* Sn4S7Se in P3m1: PET-OMat-S+D3(BJ) (machine-learned potential) (remark: without LO-TO splitting) highest zone-center phonon 350 cm-1
* CaMg2As2 in P-3m1: DFT-PBE (remark: without LO-TO splitting) highest zone-center phonon 269 cm-1
* RuCoNi₂Si₈ in Cmmm: GFN1-xTB (tight binding) (remark: without LO-TO splitting) highest zone-center phonon 335 cm-1
* Bi2O2Se in I4/mmm: DFT (LDA) (remark: without LO-TO splitting) highest zone-center phonon 438 cm-1
* La₂Si₂O₇ in Fd3̄m, -2.4% strain applied along the [001] axis: r²SCAN+rVV10 (remark: without LO-TO splitting) highest zone-center phonon 687 cm-1
* AgLi₇O₄ in Cm: SevenNet-0 (machine-learned potential) (remark: without LO-TO splitting) highest zone-center phonon 607 cm-1
* wurtzite GaAs in P63mc: SevenNet-l3i5 (machine-learned potential) (remark: without LO-TO splitting) highest zone-center phonon 218 cm-1 [expt.: GaAs (P63mc): highest zone-centre phonon = 267 cm⁻¹ (nanostructure, Raman scattering at room temperature)]
* cubic SrHfO₃, P = 4 GPa: rSCAN (remark: without LO-TO splitting) highest zone-center phonon 631 cm-1
* NaLaO₂ in I4₁/amd: MACE-MPA-0 (machine-learned potential) (remark: without LO-TO splitting) highest zone-center phonon 344 cm-1
* HgZnS₂ in P3m1: rev-vdW-DF2 (remark: without LO-TO splitting) highest zone-center phonon 314 cm-1
* YAlN2 in R-3m: PET-OMat-S (machine-learned potential) (remark: without LO-TO splitting) highest zone-center phonon 607 cm-1
* CsKCa₂P₂ in Pmmm: DFT (LDA) (remark: without LO-TO splitting) highest zone-center phonon 268 cm-1